compound; case; functional; Néel temperature in the mean-field approximation from a fit to the energies of magnetic configurations [K]; θ_CW (fit to energies of magnetic configurations) [K]; width of the magnon spectrum from mapping the energies of magnetic orders onto a spin model [meV]; spin-wave velocity v_sw from exchange constants fitted to different magnetic orders [km s⁻¹]; experiment
orthorhombic BiFeO3; transition: Néel; r2SCAN+U+rVV10 fit to orders; 751; -871; 77; 25.9; BiFeO3 (R3c): highest magnon energy 72.5 meV (at 5 K, by inelastic neutron scattering, on co-aligned single crystals)